Calculated properties

r2SCAN+D3(BJ) gives Ba2LiNS [P4/mmm] an average volume per atom of 23.7 Å³/atom.
HSE06 predicts that PbCs2H4 [I4/mmm] has an average volume per atom of 24.6 Å³/atom.
DD-PBE0+SOC gives TaLiF6 [C2/m] a computed band gap E_g of 12.05 eV.
RS-DDH gives orthorhombic tridymite (SiO2) [C222_1] (P = 3 GPa) a computed minimum direct energy gap of 10.24 eV. In experiments on SiO2 (P42/mnm) at ambient pressure, the optical gap is 8.75 eV (single crystal, 290 K, optical absorption threshold).
r²SCAN gives RuOsSe4 [P2_1/c] an arithmetic mean of the Voigt and Reuss shear moduli of 110.3 GPa, an isotropic Young's modulus in the Voigt–Reuss–Hill (VRH) scheme of 269.4 GPa, a maximum phonon frequency at Γ (simulation cell) of 272.1 cm-1, an alloy formation enthalpy from the Pa-3 parent compounds RuSe2 and OsSe2 of -1.256 meV per atom, a ν (Hill average) of 0.221 and a polycrystalline longitudinal elastic wave velocity v_l of 5.711 km/s.
r2SCAN+D3(BJ) gives Y2OS2 [Cmc2_1] a mass per unit volume of 4.435 g cm⁻³, a mean nearest-neighbor separation of 2.434 Å, an a-axis length of 3.788 Å, a c lattice constant of 6.993 Å and an average first-shell bond length around the Y site of 2.500 Å.
PBEsol+DMFT predicts that Al8CoFeTi2 [I4/mmm] (using the Mn2FeCoAl8 cell parameters) has a largest local d moment surviving at long times in the paramagnet of 0.478 μB, a max. instantaneous d moment of 1.635 μB and a mass enhancement factor of 1.476.
PBEsol gives Ni9SnMn2 [P-3m1] an elastic stiffness c13 of 111.5 GPa, an elastic stiffness c33 of 368.7 GPa, an elastic stiffness c44 of 80.77 GPa, a largest atomic spin magnetic moment of 3.136 μB, a ν (Hill average) of 0.298 and a polycrystalline longitudinal elastic wave velocity v_l of 5.902 km/s.